DFT results

Compound	Symmetry	System	Method	Remark	Result	measured
DyCoSn2	P4/nmm	-	r2SCAN+rVV10	4f moments left out	largest atomic moment 1.12 μB; magnetisation 0.00 T; size of the spin polarisation at Fermi level 0.00 %; lead of parallel spins over the best other order -65 meV per magnetic atom	-
ZnIn2SnN4	I-42m	-	DFT (r2SCAN)	-	density 6.71 g/cm³; energy above competing phases 20 meV/atom; cohesive energy 3.66 eV/atom	-
tetragonal Bi₅VTi₁₀	I422	-	DFT (r2SCAN)	-	bulk modulus 95 GPa	-
orthorhombic Zr₃AsN	Cmcm	-	DFT (r2SCAN)	-	net moment 0.0 μB/atom	-
orthorhombic In₂TeS₄	Pmma	-	hybrid DFT (HSE06)	-	computed band gap 1.4 eV	-
stannite CuZn2InS4	I-42m	-	derived from HSE06, and from the study of doping limits (r2SCAN, against HSE06's band edges)	-	span between the two doping limits 1.20 eV	-
Ni7Pt3	Pmm2	interstitial Cu	DFT (r2SCAN)	with one Ni atom pushed out of its site, with the framework broken	binding energy of one added Cu atom -3.04 eV	-
Ba3Lu2O6	I4/mmm	-	an optimally tuned hybrid with spin-orbit coupling	-	computed band gap 4.7 eV	-
orthorhombic NiSc₃C₄	Immm	-	DFT (r2SCAN)	-	net moment 0.0 μB/atom	-
orthorhombic CNSOF₅(100) surface	Pnma	-	r2SCAN+rVV10	-	surface energy 0.2 J/m2	-
rhombohedral InYSe₃	R3m	-	r2SCAN+D4	-	energy of formation -1.4 eV/atom	-
cubic PdGe₃₂Si₃₁(100) surface	P-43m	-	DFT (r2SCAN)	-	surface energy 1.2 J/m2	-
monoclinic BaSeO₃(001) surface	P2₁/m	-	DFT (r2SCAN)	-	surface energy 0.3 J/m2	-
monoclinic Mo₂Mg₄O₉	C2/c	-	r2SCAN, with HSE06's ε∞	-	highest vibration at Γ, with the longitudinal shift 832 cm⁻¹	-
monoclinic Fe₈Mn₄Ge₃Si	C2/m	-	DFT (r2SCAN)	-	bulk modulus 151 GPa	-
tetragonal AgHoTe₂	P-42₁m	-	r2SCAN+rVV10	-	density 7.62 g/cm³; energy above competing phases -1 meV/atom	AgHoTe2 (tetragonal, AgGdTe2 type): density 7.6 g/cm³ (X-ray)
monoclinic ZnCd₂Te₃	Cc	vanadium incorporated on the cadmium sublattice	r2SCAN+rVV10, against HSE06's band edges	-	defect's donor level, below the conduction-band bottom 0.97 eV; defect's deepest level, from the nearer band edge 0.79 eV	-
rhombohedral TlGe₃SbTe₅(11-20) surface	R3m	-	the study of adsorption in HSE06+D4 (starting from r2SCAN+rVV10's structures)	at this coverage	adsorption energy of H by HSE06+D4 0.58 eV	-
cubic In₄HgTe₃(221) surface	P-43m	-	r2SCAN+rVV10	-	surface energy 0.4 J/m2	-
MnAl3	P-3m1	-	DFT (r2SCAN)	-	shear modulus 69 GPa; Young's modulus 168 GPa	-
monoclinic Sc₅MgN₆	C2/m	-	DFT (r2SCAN)	-	energy of formation -1.9 eV/atom	-
rhombohedral PbAgBr₃(01-12) surface	R3c	-	r2SCAN+rVV10	-	surface energy 0.2 J/m2	-
trigonal HgBi₈Ge₇Se₂₀	P3m1	-	DFT (LDA)	-	bulk modulus 49 GPa	-
cubic ordered Mg₀.₇₅Hg₀.₂₅S	P-43m	-	DD-r2SCANH with spin-orbit coupling	-	computed band gap 3.7 eV	-
Ti3NiZn2	P-3m1	(20-21) surface	r2SCAN+rVV10	-	surface energy 2.2 J/m2	-
tetragonal Rb₂SiTe₅	I4/mcm	-	hybrid DFT (HSE06)	-	computed band gap 1.2 eV	-
rhombohedral GaZn₃TlO₆	R3m	-	DFT (r2SCAN)	-	bulk modulus 158 GPa	-
orthorhombic perovskite PbSrO₃	-	-	r2SCAN+rVV10	-	volume 15 Å³/atom	volume 14.54 Å³/atom (diffraction)
orthorhombic Zn₅Rb₂As₄	Cmcm	-	hybrid DFT (HSE06)	-	computed band gap 1.0 eV	-
tetragonal Ga₂CuPd₆(301) surface	P4₂/mnm	-	the study of adsorption in BEEF-vdW (on RPBE's structures)	-	spread of the adsorption energy of OH over BEEF-vdW's ensemble 0.20 eV; spread of the adsorption energy of OOH over BEEF-vdW's ensemble 0.31 eV; spread of the adsorption energy of OH less that of OOH over BEEF-vdW's ensemble 0.17 eV	-
β-SrCN₂	-	-	a search for surface states (r2SCAN)	-	computed semilocal surface band gap 3.35 eV	-
monoclinic SnHgCu₂TeSe₃	Cm	neutral selenium vacancy (VSe)	r2SCAN+rVV10	-	change of the net moment by a vacancy 0.00 μB	-